{"formula": "orthorhombic Ba₂ZnAl", "sg": "Imm2", "xc": "LDA", "average band velocity magnitude at EF [10⁵ m/s]": 3.488}
{"formula": "orthorhombic Y₃GaO₆", "sg": "Cmc2₁", "case": "+0.8% [100] uniaxial strain", "xc": "PBEsol", "volume [A^3/atom]": 13.1}
{"formula": "trigonal MoSiGe", "sg": "P3₂12", "case": "-0.75% equibiaxial strain in (112̄0)", "xc": "WC", "computed E_gap [eV]": 0.00}
{"formula": "trigonal Sr₃MgFe₂O₉", "sg": "P3̄m1", "case": "-1.5% equibiaxial strain in (0001)", "xc": "PBEsol", "volume [A^3/atom]": 11.0}
{"formula": "trigonal Lu₂CN₂O₂", "sg": "P3̄m1", "xc": "MACE-MPA-0 (machine-learned potential)", "heat of formation [eV atom⁻¹]": -2.39}
{"formula": "monoclinic C₄H₁₆Cl₄FeN₂", "sg": "P2₁/c", "case": "at 1 gigapascals", "xc": "r²SCAN+D3(BJ)", "remark": "without LO-TO splitting", "highest Γ-point phonon frequency [cm-1]": 3367}
{"formula": "tetragonal TaNbSe", "sg": "P4mm", "xc": "N12-SX", "computed E_gap [eV]": 0.00}
{"formula": "hexagonal HfFeSb", "sg": "P6₃mc", "xc": "PBEsol+DMFT", "maximum long-time d-shell magnetic moment in the paramagnetic phase [μB]": 0.764, "instantaneous d-shell moment (maximum over sites) [μB]": 1.826, "mass enhancement m*/m": 1.806}
{"formula": "L21 Ni₂CuSn", "case": "+1.5% [001] uniaxial strain", "xc": "r2SCAN", "volume [A^3/atom]": 13.0, "expt.": "unstrained Ni2CuSn (Fm-3m): volume = 13.05 Å³/atom (diffraction)"}
{"formula": "Ce2MnRuSi2", "sg": "P-4m2", "xc": "MACE-MPA-0 (machine-learned potential)", "heat of formation [eV atom⁻¹]": -0.65}
{"formula": "Cd3ZnS2Te2", "sg": "R3m", "case": "+0.5% biaxial strain in the (0001) plane", "xc": "HISS+SOC", "computed E_gap [eV]": 0.99}
{"formula": "SrCaMg2Cu4", "sg": "P4/mmm", "case": "+2% uniaxial strain along [100], other dimensions held", "xc": "r2SCAN", "computed E_gap [eV]": 0.00}
{"formula": "monoclinic ScAsS₂", "sg": "C2/c", "xc": "r2SCAN", "computed E_gap [eV]": 0.00}
{"formula": "monoclinic In₂Ga₂SSe₃", "sg": "Pm", "case": "ε_biax = -3.6% in the (001) plane, all other strains zero", "xc": "HSE06+D3", "computed E_gap [eV]": 2.13}
{"formula": "hexagonal ZnGa₂SiO₆", "sg": "P6̄m2", "case": "at 4 gigapascals", "xc": "HSE06", "computed Eg^dir [eV]": 0.343}
{"formula": "TiWMoCo", "sg": "Imm2", "case": "+1% uniaxial strain along [010]", "xc": "r2SCAN", "magnetic moment [μ_B/atom]": 0.36}
{"formula": "rhombohedral zinc indium selenide (ZnIn₂Se₄)", "sg": "R3m", "case": "+2% equibiaxial strain in (0001)", "xc": "r²SCAN+D3(BJ)", "total energy per atom referenced to zero strain [meV/atom]": 6.804, "half-trace of the in-plane stress tensor (compression negative) [GPa]": 2.084}
{"formula": "rhombohedral Sc₆WO₁₂", "sg": "R3̄", "case": "+2% [11̄00] uniaxial strain, lateral dimensions fixed", "xc": "r2SCAN", "remark": "doubtful", "reciprocal of the direction-averaged inverse hole effective mass [m₀]": 1.093}
{"formula": "orthorhombic Mo₃ReS₆Te₂", "sg": "Imm2", "case": "+1.5% equibiaxial strain in (010)", "xc": "r²SCAN+D3(BJ)", "largest Re–ligand distance in the first coordination shell [Å]": 2.409, "out-of-plane strain normal to (010) [%]": -0.898}
{"formula": "orthorhombic RbAu₂PSe₄", "sg": "I222", "case": "ε_biax = +2.25% in the (001) plane, all other strains zero", "xc": "HSE06", "computed Eg^dir [eV]": 2.402, "reciprocal of the direction-averaged inverse hole effective mass [m₀]": 0.757, "total energy per atom referenced to zero strain [meV/atom]": 4.089, "half-trace of the in-plane stress tensor (compression negative) [GPa]": 0.908}
{"formula": "monoclinic Fe₃PtNi₄", "sg": "C2/m", "xc": "PBEsol", "lowest optical phonon frequency at Γ (imaginary shown as negative) [cm-1]": 120.0}
{"formula": "tetragonal InGaB₂N₄", "sg": "I4̄2m", "xc": "DD-r²SCANH", "computed Eg^dir [eV]": 3.666}
{"formula": "Rb2Li2ZrS4", "sg": "C2", "xc": "optB88-vdW", "remark": "doubtful: it includes the strain energy of another functional's geometry", "heat of formation [eV atom⁻¹]": -1.58}
{"formula": "monoclinic Co₂Pt₂Ni₃", "sg": "C2/m", "case": "+0.8% [010] uniaxial strain", "xc": "r2SCAN", "volume [A^3/atom]": 12.2}